Simulation summary

Compound	Symmetry	System	Theory	Remark	Result	lab value
kyanite (Al$_{2}$SiO$_{5}$)	-	neutral vacancy on the O sublattice (VO) (site 3 of 10), 32-atom simulation cell, with respect to the elemental phases	MACE-MPA-0 (machine-learned potential)	-	formation energy 6.29 eV	-
(111) L12 Fe$_{3}$Ni surface	Pm-3m	6.1 Å slab	PBEsol	-	net magnetic moment 2.12 μB/atom	-
(100) tetragonal lanthanum oxychloride surface	-	4.1 Å slab	HSE06@PBE	doubtful	computed band gap 6.99 eV	-
(010) GeSi$_{2}$N$_{4}$ surface	P2$_{1}$/m	6.0 Å slab	PBE	-	electron affinity 4.61 eV	-
NbWMo	-	(010) film, about 9 Å thick (on the ordered crystal's own axes)	PBE	-	density of states within about 0.2 eV of the Fermi level 0.858 states/eV per atom	-
Cu$_{3}$Ag	P4/mmm	Au substituting for Cu (AuCu) (site 1 of 2), doped with 16.7% gold and biaxially strained by -2% in the (001) plane	PBEsol	-	density of states within about 0.4 eV of the Fermi level 0.286 states/eV per atom	-
r-boron nitride	R3m	sheet, 4 layers thick	HSE06	-	computed smallest direct gap 5.645 eV	BN (hexagonal layered, P63/mmc): smallest direct gap 6.36 eV (film, 300 K, photocurrent excitation spectroscopy)
SnZnS$_{2}$	R3m	sheet, 1 layer thick	PBE0@PBE	doubtful	electron affinity 3.78 eV	-
YCN	C2/m	-	HSE06	-	computed smallest direct gap 2.265 eV	-
HgBa$_{2}$CuO$_{4}$	P4/mmm	neutral vacancy on the O sublattice (VO) (5-fold site), periodic cell with 32 atoms	PBEsol	doubtful	density of states within about 0.4 eV of the Fermi level 0.111 states/eV per atom	-
gold (Au)	-	(311) film, thickness ≈ 9 Å, Al substituted for the outermost Au	LDA	-	density of states within about 0.2 eV of the Fermi level 0.370 states/eV per atom	-
InAl$_{2}$N$_{3}$	Cm	neutral vacancy on the Al sublattice (VAl) (site 2 of 4), 36-atom simulation cell, with respect to the elemental phases	PBEsol+D3	doubtful: it includes the strain energy of another functional's geometry	formation energy 9.54 eV	-
Hf$_{2}$TiCN$_{2}$	P-3m1	-	PBE	-	lattice constant a 3.186 Å; lattice constant c 7.722 Å	-
wurtzite Si$_{0.5}$Ge$_{0.5}$	-	-	r2SCAN	-	formation energy 0.03 eV/atom	-
NiAl$_{2}$	P-3m1	-	PBEsol	-	density of states within about 0.4 eV of the Fermi level 0.445 states/eV per atom	-
Co$_{2}$ZrSi$_{2}$	I4/mmm	neutral vacancy on the Co sublattice (VCo), 25-atom simulation cell, with respect to the elemental phases	PBE	doubtful: it includes the strain energy of another functional's geometry	formation energy 1.34 eV	-
ScGa	Pm-3m	-	LDA	doubtful: it includes the strain energy of another functional's geometry	formation energy -0.64 eV/atom	-
(110) half-Heusler ScNiSb surface	-	10.7 Å slab	BLYP	doubtful: it includes the strain energy of another functional's geometry	surface energy 1.00 J/m2	-
ScSbSeTe$_{2}$	-	neutral Te-on-Sb antisite defect (TeSb) in a sheet, periodic cell with 35 atoms	HSEsol	-	computed widest gap near the Fermi level 0.630 eV; net spin moment of the cell 1 μB; largest spin moment on one atom 0.236 μB	-
InGaAlAs3	P3m1	(11-20) surface, 4.1 Å film	revTPSS	doubtful: it includes the strain energy of another functional's geometry	surface energy 0.47 J/m2	-
(11-20) Ag$_{2}$Cu$_{2}$Al surface	R3m	5.6 Å slab	PBE	doubtful: it includes the strain energy of another functional's geometry	surface energy 0.98 J/m2	-
Mo2S3Te	P3m1	Bi substituting for Te, 1 in 4	r2SCAN+rVV10	doubtful: it includes the strain energy of another functional's geometry	substitution energy 1.29 eV	-
IrNi$_{2}$CuPtAl$_{5}$	Cm	-	PBEsol	-	density 8.381 g/cm³; mean distance to the nearest neighbour 2.458 Å; lattice constant a 11.86 Å; lattice constant b 4.020 Å; lattice constant c 6.903 Å; β of the conventional cell 122.2 °	-
zinc-blende hafnium carbide	-	Al substituting for Hf (AlHf), 1-in-16 replacement	PBE	-	lattice constant a 5.016 Å; mean distance from the doped site to its 4 nearest neighbours 2.104 Å; change in volume per atom -1.438 %	-
ordered In$_{0.5}$Ga$_{1.5}$NAs	Fmm2	-	PBEsol	-	volume 17.5 Å³/atom	-
(11-20) 2H-silver surface	-	7.3 Å slab	SCC-DFTB (tight binding)	-	density of states within about 0.2 eV of the Fermi level 0.311 states/eV per atom	-
MgSc$_{2}$Ga$_{2}$	P4/mbm	Cd substituting for Ga (CdGa), 12.5% Cd doping	PBE	-	density of states within about 0.4 eV of the Fermi level 0.727 states/eV per atom	-
ordered ThAs$_{0.25}$P$_{0.75}$	Im-3m	Sn substituting for As (SnAs), 1-in-4 replacement	r2SCAN	-	density of states within about 0.4 eV of the Fermi level 0.677 states/eV per atom	-
Zn2PBr	P3m1	-	PBEsol+D3(BJ)	without LO-TO splitting	highest zone-center phonon frequency 373 cm-1	-
defect chalcopyrite zinc thiogallate	I-4	Pb substituting for Ga (PbGa) (site 1 of 2), 1-in-10 replacement	PBE	-	computed widest gap near the Fermi level 1.113 eV; computed gap between filled and empty levels 0.212 eV	-
ordered In$_{0.5}$Al$_{0.25}$Ga$_{0.25}$N	Pm	-	GFN1-xTB (tight binding)	-	elastic Debye temperature 353.8 K	-
titanium orthosilicate (TiSiO$_{4}$)	F-43m	F substituting for O (FO), 25% F doping	vdW-DF2	-	computed widest gap near the Fermi level 3.482 eV; computed gap between filled and empty levels 0.000 eV	-